Computed values

CdSe (R-3m, No. 166), on the lattice of CdTe
functional: HSE06+D3
mean distance to the nearest neighbour: 2.721 Å
mean distance from the Se site to its 4 nearest neighbours: 2.743 Å

MnLiAsO (Pmma, No. 51)
functional: DFT-LDA
net magnetic moment: 0.00 μB/atom

Sc6BC (P2/m, No. 10), +0.8% biaxial strain in the (001) plane
functional: N12
density of states within about 0.2 eV of the Fermi level: 1.323 states/eV per atom

NaNCO (R3m), +2.4% biaxial strain in the (0001) plane, other dimensions held
functional: HSE06 hybrid DFT
theoretical smallest direct gap: 5.985 eV

D03 AlFe3
functional: r2SCAN meta-GGA
remark: doubtful
volume: 12.1 Å³/atom

Sn2Ba4As5 (P2/m, No. 10)
functional: r2SCAN meta-GGA
volume: 31.9 Å³/atom

Ti2Ni3Cu3 (R32)
functional: AM05
density of states within about 0.2 eV of the Fermi level: 0.498 states/eV per atom

NiPtGeSi (P4mm, No. 99)
functional: DFT (PBEsol)
remark: without LO-TO splitting
highest zone-center phonon frequency: 393 cm-1

C16H24Cl2N2O4 (P-1), +1% biaxial strain in the (001) plane
functional: r²SCAN+D3(BJ)
volume: 8.5 Å³/atom
experiment: unstrained C16H24Cl2N2O4 (P-1): volume = 8.71 Å³/atom (100 K, diffraction)

Al4CuNi2 (R3m, No. 160)
functional: DFT (PBEsol)
volume: 13.3 Å³/atom

AlBiS (Cmc21)
functional: r2SCAN meta-GGA
longest distance from Al to its first shell of neighbours: 2.359 Å

Ga7PAs4Sb2 (R3m, No. 160)
functional: r2SCAN meta-GGA
shear modulus (Hill average): 42.29 GPa
Young's modulus (Hill average): 104.6 GPa
elastic constant C11: 127.6 GPa
elastic constant C12: 39.24 GPa
elastic constant C13: 30.39 GPa
elastic constant C33: 140.9 GPa

RhVTi (P2/c, No. 13), +1.5% biaxial strain in the (001) plane
functional: HSE06 hybrid DFT
theoretical band gap: 0.00 eV

Pt6Rh2CoSc3 (C2/m, No. 12), -3.6% biaxial strain in the (001) plane
functional: PET-OMat-S (machine-learned potential)
volume: 14.8 Å³/atom

In3MgCo4 (P4/mmm, No. 123)
functional: DFT (PBEsol)
volume: 14.2 Å³/atom

Zn3Pt12Cr (P4/mmm, No. 123), -1.5% biaxial strain in the (001) plane
functional: r2SCAN meta-GGA
strain normal to the (001) plane: 1.816 %